Simulation summary

Within HSE06, rutile SnO2 (space group P42/mnm, #136) is found to have a theoretical band gap of 2.84 eV. When it is measured, the band gap is 3.8 eV (rutile, powder, UV-vis-NIR diffuse reflectance). Sb2TeS2(0001) surface (space group R-3m, #166) was studied in r2SCAN+rVV10, where its surface energy equals 0.15 J m-2. MgRh2PdBi2 (space group Cmmm, #65) was studied in r2SCAN, where its magnetic moment equals 0.00 μ_B/atom. Heusler ScPt2In was studied in r2SCAN, where its crystal density equals 13.02 g/cm^3, its energy of cohesion equals 5.44 eV/atom and its total DOS at the Fermi energy equals 0.428 per eV per atom.